Simulation summary

At the PET-OMat-S (machine-learned potential) level, a nanosheet of Sc₂SeTe₂ (remark: without LO-TO splitting) shows a highest optical phonon frequency at Γ of 250 cm-1. In experiments on Cu2O (Pn-3m), the highest zone-centre phonon is 605 cm⁻¹ (cuprite, single crystal, infrared reflectance with Kramers-Kronig transformation). According to GGA-PBEsol, Cu₂O (Pn-3m) (remark: without LO-TO splitting) has a highest optical phonon frequency at Γ of 654 cm-1. At the GGA-PBEsol level, YSc₂N₃ (Immm) (remark: without LO-TO splitting) shows a highest optical phonon frequency at Γ of 547 cm-1. According to GGA-PBE, 1T-TiTe₂ (remark: without LO-TO splitting) has a highest optical phonon frequency at Γ of 254 cm-1.